Calculated properties

Task: estimate the HSE06@PBE result for CdZnTe2 [P3m1] (+1.6% uniaxial strain along [1-100]).
Answer: computed E$_{g}$^dir 1.506 eV

Task: estimate the PBE result for AuSbTe$_{2}$ [R3m] (under biaxial strain of -3% in the (11$\bar{2}$0) plane) (remark: doubtful).
Answer: elastic strain energy 11.97 meV atom⁻¹

Q: What does r2SCAN give for VAl$_{3}$O$_{6}$ [R3]?
A: The total magnetic moment per atom is 0.20 μB/atom.

Task: estimate the r2SCAN result for Li$_{2}$AuSn [F$\bar{4}$3m].
Answer: length of lattice vector a 6.475 Å, density 8.063 g/cc and mean nearest-neighbor separation 2.804 Å
In experiments on it, a = 6.438 Å (diffraction).